DFT results

compound; symmetry; theory; result; measured
monoclinic SrNb2O6; -; r2SCANh; atomic volume 13.2 Å³/atom; volume 13.18 Å³/atom (diffraction)
strontium lanthanum oxide SrLaO2; I41/amd, #141; r2SCAN; heat of formation -2.95 eV per atom; -